First-principles data

With hybrid DFT (HSE06), we obtain for trigonal TlPbNpCl6 [P-31c] a calculated E_g of 3.68 eV.

Calculations on monoclinic NaLiTeS3 [P21/m] with DFT (r2SCAN) yield a calculated E_g of 1.11 eV.

With r²SCAN+U+rVV10, we obtain for β-K2SO4-type rubidium tetrachlorocobaltate a calculated E_g of 3.54 eV.

With DFT (r2SCAN), we obtain for rhombohedral Rb2Np3ZrO12 [R-3m] a calculated E_g of 1.68 eV.

With hybrid DFT (HSE06), we obtain for tetragonal CsReO2F4 [P-421m] a calculated E_g of 5.10 eV.

Calculations on orthorhombic RbCuZrS3 [Cmcm] with hybrid DFT (HSE06) yield a calculated E_g of 1.50 eV. When RbCuZrS3 (Cmcm) is measured, the band gap is 1.44 eV (diffuse reflectance).

With hybrid DFT (HSE06), we obtain for monoclinic Rb4AgCl7 [C2/m] a calculated E_g of 0.00 eV.

With hybrid DFT (HSE06), we obtain for TlNbB2O6 [Pna21] a calculated E_g of 4.80 eV.

Calculations on rhombohedral AcIBrF [R3m] with hybrid DFT (HSE06) yield a calculated E_g of 4.54 eV.

With GW (G₀W₀@r²SCAN), we obtain for andalusite-type Al2GeO5 a calculated E_g of 7.14 eV.

Calculations on rhombohedral Rb2PbZnCl6 [R-3] with r²SCAN+rVV10 yield a calculated E_g of 3.21 eV.

With hybrid DFT (HSE06), we obtain for rhombohedral BiRhO3 [R3c] a calculated E_g of 1.96 eV. In the lab, BiRhO3 (Pnma) shows a band gap of 1.3 eV (powder, diffuse reflectance).